## tetragonal ordered SnS0.5Se0.5 (P4/mmm), uniaxial strain ∥ [100]: -0.8%
DFT-PBEsol results
volume: 24.8 Å³/atom

## γ′-Fe4N (Pm-3m)
BLYP results
DOS within ~0.2 eV of E_F: 1.031 states/eV per atom
near-E_F spin polarization: -61.64 %
maximum spin magnetic moment on a single atom: 2.915 Bohr magnetons
measured: ordered moment = 2 μB (for Fe, face-centre site next to N, approximate)

## Na2PNO6 (Pm)
AM05 results
remark: doubtful
orientationally averaged effective hole mass (harmonic average): 7.569 m₀

## MoSeTe, nanosheet, in-plane strain: +1%, biaxial
DFT-PBEsol results
remark: doubtful
ionization potential: 5.58 eV

## monoclinic K2CuF4 (P2_1/c)
DFT-r2SCAN results
crystal density: 3.232 g/cm³
average nearest-neighbour interatomic distance: 2.099 Å
length of lattice vector b: 9.963 Å
lattice parameter c: 6.265 Å
⟨d⟩ from the K site to its 7 NNs: 2.662 Å
measured: K2CuF4 (tetragonal): density = 3.31 g/cm³ (298 K, X-ray density)

## tetragonal Bi (P4/nmm)
DFT-PBE results
remark: doubtful
mean Fermi speed: 13.46 10⁵ m/s

## monoclinic AgCuAl3 (Cm)
EAM (force field) results
remark: doubtful: it relaxed to a cell whose proportions differ from the given one's by over 8%
VRH shear modulus G: 36.21 GPa
E_VRH: 98.12 GPa
Poisson's ratio (Voigt–Reuss–Hill average): 0.355
v_L (polycrystal): 5.515 km s⁻¹
polycrystalline shear wave velocity: 2.616 km s⁻¹
Debye temperature (elastic): 348.9 K

## trigonal HfZr2CN2 (P3m1), 2 GPa
DFT-PBE results
density of states at the Fermi level: 0.312 states/eV per atom

## In3Se2S, nanosheet, in-plane strain: +1%, biaxial
HSE06@PBE results
calculated direct gap E_g,dir: 2.186 eV

## orthorhombic SnPbO2 (Cmc2_1), under biaxial strain of +4.5% in the (001) plane
rev-vdW-DF2 results
cell parameter a: 5.009 Å
length of lattice vector b: 5.372 Å
lattice parameter c: 11.38 Å
crystal density: 7.764 g/cm³
average nearest-neighbour interatomic distance: 2.161 Å
minimum first-shell distance around Pb: 2.288 Å

## monoclinic ordered Sn0.125Si0.875 (P2_1/m), uniaxial strain ∥ [001]: -1.6%
DFT (LDA) results
longest Sn bond length in the first coordination shell: 2.671 Å
mean transverse strain ε_trans: 0.410 %

## trigonal ordered In0.5Ga0.5Se (P3m1), under biaxial strain of +0.75% in the (0001) plane
PBEsol+D3(BJ) results
calculated direct gap E_g,dir: 0.294 eV

## 1T-TiSe2 (P-3m1), under biaxial strain of +1% in the (0001) plane
rev-vdW-DF2 results
calculated band-gap energy: 0.00 eV
measured: unstrained TiSe2 (1T, normal state (1x1x1), P-3m1): band gap = 0.08 eV (300 K, ARPES)

## hexagonal Ni6MoSi6 (P6/mmm), under biaxial strain of -1.2% in the (0001) plane
DFT-PBE results
strain energy E_s: 4.277 meV atom⁻¹
average in-plane stress (σ_xx + σ_yy)/2 (tensile > 0): -4.719 GPa

## Zn5S2Se2Te (R3m), +2.4% biaxial strain in the (10-10) plane
DFT-PBE results
strain energy E_s: 8.306 meV atom⁻¹
average in-plane stress (σ_xx + σ_yy)/2 (tensile > 0): 2.407 GPa

## monoclinic ordered HgS0.8Se0.2 (Cm)
MACE-MPA-0 (machine-learned potential) results
bulk elastic modulus: 46 GPa